Computed values

Task: estimate the r²SCAN result for Ti2CH (space group P3m1, #156).
Answer: net moment 0.00 μB per atom

Q: What does HSE give for AgRhO2 (space group P63/mmc, #194)?
A: The calculated least direct gap is 2.47 eV.

Task: estimate the VASP (PBEsol, Makov-Payne) result for threefold O beside Nb and Si in HfO2 at Δμ(O) = −3 eV.
Answer: depth of the first electron 1.20 eV, optical depth of the first electron 1.90 eV, correlation energy U 0.632 eV and binding energy -0.136 eV

Task: estimate the r²SCAN result for TiSiS (space group P4/nmm).
Answer: net moment 0.00 μB per atom

Task: estimate the r2SCAN+rVV10 result for KZnP (space group P63/mmc, #194).
Answer: volume 23.7 Å³ per atom
In the lab, it shows a volume of 24.48 Å³/atom (diffraction).

Task: estimate the r²SCAN result for hydrogen in an interstitial position in Ca5Pd2Sn (space group I4/mcm, #140).
Answer: binding energy of one added H atom 1.00 eV, volume that one added H atom takes up -5.9 Å³ and change of the cell's net moment with one H atom added 0.00 μB

Q: What does r²SCAN give for Co2TlAs2 (space group I4/mmm, #139)?
A: The energy of formation is -0.09 eV per atom.

Task: estimate the HSE06+D3 result for CuAu-ordered GaAlAs2 (space group P-4m2).
Answer: calculated band gap 1.96 eV

Task: estimate the r²SCAN result for RbPd2P2 (space group I4/mmm, #139).
Answer: density 5.25 g/cm³, energy above competing phases 76 meV/atom, cohesive energy 3.65 eV/atom and states at Fermi level 0.43 per eV per atom

Q: What does GGA-PBE give for the NaW2P3 (0001) surface (space group P63/mmc, #194) (another cut)?
A: The surface energy is 1.09 J/m².

Q: What does r2SCAN+rVV10 give for Li2PtSb (space group F-43m)?
A: The net moment is 0.00 μB per atom.

Q: What does vdW-DF3-opt2 give for CsIrP (space group P4/nmm)?
A: The net moment is 0.00 μB per atom.

Task: estimate the HSE06 defect energies in mass action result for 4H-SiC, doped with 10^20.25 cm⁻³ Al, grown at 2200 °C with anion share 1 and 10^−3 bar of hydrogen, annealed at 1250 °C (remark: hydrogen from H2 or its compound with the anion, whichever gives it the lower chemical potential; in holes, at the solubility limit).
Answer: log10 of the doping limit per cm³ 19.38

Task: estimate the GGA-PBEsol result for SiGe3 on SiGe at +2.2% strain, with Ga–Sb pairs.
Answer: size of the barrier's strain 1.10 %

Q: What does GGA-PBE give for Ac2Ru (space group I4/mcm)?
A: The energy of formation is -0.03 eV per atom.

Task: estimate the r²SCAN result for LaNi4B (space group P6/mmm, #191).
Answer: net moment 0.00 μB per atom

Task: estimate the r²SCAN result for the ThRu2Ge2 (001) surface (space group I4/mmm, #139) (another cut).
Answer: work function 2.84 eV

Q: What does r²SCAN give for NaAlGe2O6 (space group C2)?
A: The volume is 11.0 Å³ per atom.

Task: estimate the r2SCAN+rVV10 result for KCuSc2Te4 (space group Cmcm).
Answer: energy of formation -1.18 eV per atom

Task: estimate the r²SCAN result for LaNbO4 (space group I41/amd, #141).
Answer: density 4.96 g/cm³, energy above competing phases 77 meV/atom and cohesive energy 6.97 eV/atom
When LaNbO4 (monoclinic, C2/c) is measured, the density is 5.906 g/cm³ (powder, X-ray density, XRD unit cell).

Task: estimate the r²SCAN result for monoclinic Pb3(PO4)2 (space group C2/c, #15).
Answer: energy of formation -2.06 eV per atom
Experiment gives it a formation enthalpy of -620.3 kcal/mol (single crystal, 298 K).

Task: estimate the r²SCAN result for Dy3Y2Pd2Pb (space group C2/m, #12) (remark: 4f moments left out; the magnetic order is undecided).
Answer: net moment 0.07 μB per atom

Q: What does r2SCAN+rVV10 give for the (331) surface of La2P (space group Fm-3m)?
A: The work function is 2.57 eV.

Q: What does r2SCAN+rVV10 give for the (100) surface of Cs3CaSnCl7 (space group I4mm)?
A: The surface energy is 0.22 J/m².